* MgCdCu₂O₄ (space group P3m1): SevenNet-0 (machine-learned potential) VRH shear modulus G 12.15 GPa, E_VRH 35.22 GPa, elastic stiffness constant C11 126.9 GPa, elastic stiffness constant C12 119.7 GPa, elastic stiffness constant C13 97.15 GPa, elastic stiffness constant C33 162.5 GPa
* WFePtNi (space group P4mm): PET-OMat-S (machine-learned potential) VRH shear modulus G 97.68 GPa, E_VRH 255.2 GPa, elastic stiffness constant C11 399.9 GPa, elastic stiffness constant C12 91.18 GPa, elastic stiffness constant C13 175.9 GPa, elastic stiffness constant C33 294.3 GPa
* PtPd₂IrSi₄ (space group Pm): SevenNet-l3i5 (machine-learned potential) VRH shear modulus G 37.67 GPa, E_VRH 105.0 GPa, Poisson's ratio (Voigt–Reuss–Hill average) 0.393, polycrystalline P-wave velocity 4.663 km s⁻¹, transverse acoustic velocity v_T in polycrystalline form 1.956 km s⁻¹, Debye temperature Θ_D from the average sound velocity 266.9 K
* NbZrTi₂Si₈ (space group Amm2): PET-MAD-S 1.6 (machine-learned potential) VRH shear modulus G 91.83 GPa, E_VRH 223.6 GPa, Poisson's ratio (Voigt–Reuss–Hill average) 0.217, polycrystalline P-wave velocity 7.370 km s⁻¹, transverse acoustic velocity v_T in polycrystalline form 4.428 km s⁻¹, Debye temperature Θ_D from the average sound velocity 592.5 K
* Zn4S3Se (space group P3m1): DFT (PBEsol) VRH shear modulus G 32.76 GPa, E_VRH 85.76 GPa, elastic stiffness constant C11 121.2 GPa, elastic stiffness constant C12 56.99 GPa, elastic stiffness constant C13 43.98 GPa
* SnSi₄C (space group Cm): MACE-MPA-0 (machine-learned potential) VRH shear modulus G 25.34 GPa, E_VRH 67.90 GPa
* Ni₂AsBr (space group P4̄m2): MACE-MPA-0 (machine-learned potential) VRH shear modulus G 13.77 GPa, E_VRH 37.60 GPa, elastic stiffness constant C11 70.02 GPa, elastic stiffness constant C12 16.65 GPa, elastic stiffness constant C13 36.69 GPa, elastic stiffness constant C33 130.9 GPa
* B2 ZnY (space group Pm-3m): MACE-MPA-0 (machine-learned potential) VRH shear modulus G 31.19 GPa, E_VRH 79.11 GPa, elastic stiffness constant C11 83.08 GPa, elastic stiffness constant C12 43.72 GPa, elastic stiffness constant C44 42.48 GPa, Poisson's ratio (Voigt–Reuss–Hill average) 0.268; vs measured: C11 = 99.7 GPa (single crystal, single-crystal measurement), C12 = 46.5 GPa (single crystal, single-crystal measurement), C44 = 47.3 GPa (single crystal, single-crystal measurement)